| Compound | Space group | System | Theory | Remark | Result | experimental value |
|---|---|---|---|---|---|---|
| RbFrSe3S | #8 | - | r2SCAN meta-GGA | doubtful: it relaxed to a cell whose proportions differ from the given one's by over 8% | mean density of states in a window of roughly ±0.4 eV centred on EF 0.527 states/eV per atom; maximum zone-centre phonon frequency ω_max of the modelled cell 411.0 cm-1 | - |
| AgAuPtPd2La | #8 | - | DFT-LDA | - | mean density of states in a window of roughly ±0.4 eV centred on EF 0.521 states/eV per atom | - |
| tantalum niobium selenide TaNbSe | #129 | - | BEEF-vdW | - | mean density of states in a window of roughly ±0.4 eV centred on EF 0.617 states/eV per atom; Ta2Se–Nb2Se mixing energy (P4/nmm endmembers as reference) -37.95 meV per atom | - |
| TiAl5 | R-3c | - | HISS | - | mean density of states in a window of roughly ±0.4 eV centred on EF 0.454 states/eV per atom | - |
| Al3Ti6CN2 | #12 | keeping the Hf6Al3CN2 lattice | AM05 | - | mean density of states in a window of roughly ±0.4 eV centred on EF 0.664 states/eV per atom | - |
| Zr-Ti-Os compound Zr2TiOs3 | #164 | - | DFT (PBEsol) | - | mean density of states in a window of roughly ±0.4 eV centred on EF 0.246 states/eV per atom; TiOs–ZrOs mixing energy (Pm-3m endmembers as reference) 51.46 meV per atom; Voigt–Reuss–Hill shear modulus 111.8 GPa; Hill Young's modulus EH 289.6 GPa; maximum zone-centre phonon frequency ω_max of the modelled cell 254.9 cm-1; Voigt-Reuss-Hill Poisson ratio ν_VRH 0.296 | - |
| CsCl-type AlNi | - | - | DFT-LDA | - | mean density of states in a window of roughly ±0.4 eV centred on EF 0.422 states/eV per atom | - |
| 4Hb-TaS2 | - | (0001) plane strained biaxially by -1% | r2SCAN+D3(BJ) | - | mean density of states in a window of roughly ±0.4 eV centred on EF 0.496 states/eV per atom; elastic strain energy 3.128 meV per atom; avg. in-plane stress (+ = tension) -2.654 GPa | - |
| LaCoSi3 | Fmm2 | - | HISS | - | mean density of states in a window of roughly ±0.4 eV centred on EF 0.245 states/eV per atom | - |
| barium strontium ruthenium phosphide BaSrRu4P4 | #65 | - | HSE06 hybrid DFT | - | mean density of states in a window of roughly ±0.4 eV centred on EF 0.245 states/eV per atom; maximum zone-centre phonon frequency ω_max of the modelled cell 423.8 cm-1; BaRu2P2–SrRu2P2 mixing energy (I4/mmm endmembers as reference) 11.14 meV per atom | - |
| Ni-Pt-Ag-Bi compound Ni2PtAg3Bi6 | #148 | (0001) plane strained biaxially by +0.5% | DFT (PBEsol) | - | mean density of states in a window of roughly ±0.4 eV centred on EF 0.412 states/eV per atom; elastic strain energy 0.479 meV per atom; avg. in-plane stress (+ = tension) 0.639 GPa | - |
| Hf2TaNbSi2 | Immm | - | WC | - | mean density of states in a window of roughly ±0.4 eV centred on EF 0.494 states/eV per atom | - |
| CuAu-I-type MnPt | - | - | LDA (VWN) | - | mean density of states in a window of roughly ±0.4 eV centred on EF 0.630 states/eV per atom; maximum site-projected spin moment 3.556 μ_B | ordered moment 4.3 μB (powder, for Mn, 295 K, neutron diffraction) |
| tungsten hafnium sulfide WHf3S8 | #187 | - | rSCAN | - | mean density of states in a window of roughly ±0.4 eV centred on EF 0.229 states/eV per atom | - |
| CaLaPd6Au4 | Immm | - | HSE06 hybrid DFT | - | mean density of states in a window of roughly ±0.4 eV centred on EF 0.296 states/eV per atom | - |
| PbBa3SbSe2Br | #71 | - | DFT (PBEsol) | - | mean density of states in a window of roughly ±0.4 eV centred on EF 0.153 states/eV per atom; Voigt–Reuss–Hill shear modulus 17.15 GPa; Hill Young's modulus EH 44.37 GPa; maximum zone-centre phonon frequency ω_max of the modelled cell 134.3 cm-1; Voigt-Reuss-Hill Poisson ratio ν_VRH 0.294; polycrystalline P-wave velocity 3.215 km/s | - |